SnGeSi2O8 (space group Immm), [001]–[100] shear strain: +4.5% by PBEsol => lowest optical phonon frequency at Γ (imaginary shown as negative) 131.8 cm^-1, ε∞ (isotropic average) 4.002, direction-averaged n(0) 2.000
BTaC2 (space group R3m) by MACE-MPA-0 (machine-learned potential) (remark: doubtful: it relaxed to a cell whose proportions differ from the given one's by over 8%) => average volume per atom 10 Å3/atom
CdAuAlSe4 (space group R3m) by PBEsol => calculated band gap 0.0 eV
Sn2GeSiO8 (space group Cmmm) by PBEsol => directionally averaged hole effective mass (harmonic mean) 1.362 m0
Ni3Cu3InBi (space group Pm), -0.5% biaxial strain in the (001) plane by LDA => average volume per atom 13 Å3/atom
body-centered cubic As by PET-OMat-S (machine-learned potential) (remark: doubtful: it includes the strain energy of another functional's geometry) => energy relative to the Pm-3m phase 342.9 meV/atom
CoCu2In (space group P4mm) by WC => magnetic moment per atom 0.1 μB per atom
Ga2SiTe (space group P3m1) by PET-OMat-S+D3(BJ) (machine-learned potential) => lowest optical phonon frequency at Γ (imaginary shown as negative) 46.57 cm^-1
B19 TiPd (space group Pmma), +1.5% uniaxial strain along [010] by PET-MAD-S 1.6 (machine-learned potential) => average volume per atom 16 Å3/atom; vs observed: unstrained TiPd (Pm-3m): volume 16.08 Å³/atom (diffraction)
PbF4 (space group I4/mmm), at 2 GPa by PBE+D3(BJ) => lowest optical phonon frequency at Γ (imaginary shown as negative) 101.5 cm^-1, ε∞ (isotropic average) 3.168, direction-averaged n(0) 1.780
YScAlN3 (space group Imm2), (001) in-plane biaxial strain of +3.6%, no out-of-plane cell relaxation by PET-MAD-S 1.6 (machine-learned potential) => E(ε) − E(0) 40.57 meV/atom, average in-plane normal stress (+ tensile, − compressive) 14.51 GPa
SrSc2SnO6 (space group R32) by PBEsol (remark: doubtful) => directionally averaged hole effective mass (harmonic mean) 1.541 m0
SiO2 (space group P6422), +0.75% uniaxial strain along [1-100] by PBEsol => average volume per atom 14 Å3/atom; vs observed: unstrained SiO2 (P6222): volume 13.23 Å³/atom (diffraction)
ScTaO4 (space group P21), +4.5% biaxial strain in the (100) plane by HSE06 => calculated band gap 4.4 eV
Cd2Zn6S5Se3 (space group P3m1), (11-20)-plane biaxial strain: +0.5% by PBE => directionally averaged hole effective mass (harmonic mean) 0.390 m0
delafossite CuAlO2 (space group R-3m) by r2SCAN => average volume per atom 10 Å3/atom; vs observed: volume 10.04 Å³/atom (diffraction)